DFT results

crystal  symmetry  case  lab value  functional  remark  average volume per atom [A^3/atom]
SiGe7  P-4m2  -1.5% uniaxial strain along [001]  -  MACE-MPA-0 (machine-learned potential)  -  23
AsSO  I4/mmm  -  -  DFT (r2SCAN)  -  15
LaNi7O12  Im-3, No. 204  at p = 3 GPa  -  DFT (PBEsol)  doubtful  9
Cd2Pb2SSe3  Cm, No. 8  at p = 4.5 GPa  -  hybrid DFT (HSE06)  -  24
InLaS2  R-3m, No. 166  -  -  AM05  -  27
O9P2Ti2  P2_1/c, No. 14  +1.6% uniaxial strain parallel to [010]  unstrained O9P2Ti2 (P-1): volume = 14.88 Å³/atom (diffraction)  MACE-MPA-0 (machine-learned potential)  -  16
CuInSSe  C2, No. 5  P1 ordering, 50% unlike pairs  -  DFT (r2SCAN)  -  23
MoNbSe6W  Cm, No. 8  -  -  rVV10  -  22
Ge2HfO8Si  Pmmm, No. 47  -  -  DFT (LDA)  -  10
CdGeNSr2  P2_1/m, No. 11  -  -  PET-MAD-S 1.6 (machine-learned potential)  -  25
CaCuO2  P2_1/m, No. 11  at p = 4 GPa  -  DFT (r2SCAN)  -  12
Al5PtTi4  P4/mmm, No. 123  -  -  DFT (PBEsol)  -  15
CaReF6  R-3  -  -  DFT (PBEsol)  -  17
In4Ir2Mn  R-3m, No. 166  -  -  HSE12s  not the ground state  19
MgMnMo2O8  P2, No. 3  (010) plane strained biaxially by -0.5%  -  hybrid DFT (HSE06)  -  11
Ag2AlCl6Na  R3, No. 146  (10-10) plane strained biaxially by +0.8%  -  DFT (r2SCAN)  -  22
C4H12F4O2Se2Sn2  P-1, No. 2  at p = 1 GPa  -  r2SCAN+D3(BJ)-ATM  -  11
Ge3Ir6SiW2  I4mm, No. 107  -  -  DFT (r2SCAN)  -  14
CsLi2Na2Rb3Te4  Fmm2, No. 42  -  -  DFT (r2SCAN)  -  36
Pb4SeTe3  Pm-3m, No. 221  -  -  MACE-MPA-0 (machine-learned potential)  -  34
CsPZn  P-6m2, No. 187  -2.4% uniaxial strain parallel to [1-100]  -  PBEsol+D3(BJ)  -  26
Au2Pb5  R-3m, No. 166  at p = 1.5 GPa  -  DFT (PBEsol)  -  28
P  R-3m  started as R-3m  P (Cmce): volume = 19.03 Å³/atom (293 K, diffraction)  rev-vdW-DF2  -  18
TaZr5  P-62m, No. 189  -  -  DFT (PBEsol)  -  22
Mn4N  Pm-3m  -0.8% uniaxial strain along [111]  unstrained Mn4N (Pm-3m): volume = 11.57 Å³/atom (diffraction)  hybrid DFT (HSE06)  doubtful  13
AuGaNiPd3  P-6m2, No. 187  -  -  DFT (PBEsol)  -  14
Cu2MgO4Ti  I-4, No. 82  -  -  MACE-MPA-0 (machine-learned potential)  -  13
AgCuGeS3  Cm, No. 8  (001) plane strained biaxially by -2.25%  -  DFT (PBEsol)  -  19
CoFe5  Amm2, No. 38  -  -  DFT (PBEsol)  doubtful  10
C2Lu3  P-3m1, No. 164  -  -  hybrid DFT (HSE06)  -  20
As5B6Sb  Cm, No. 8  (001) plane strained biaxially by -2%  -  DFT (r2SCAN)  -  14
BiFeO6Y2  R3, No. 146  -  -  DFT (r2SCAN)  not the ground state  14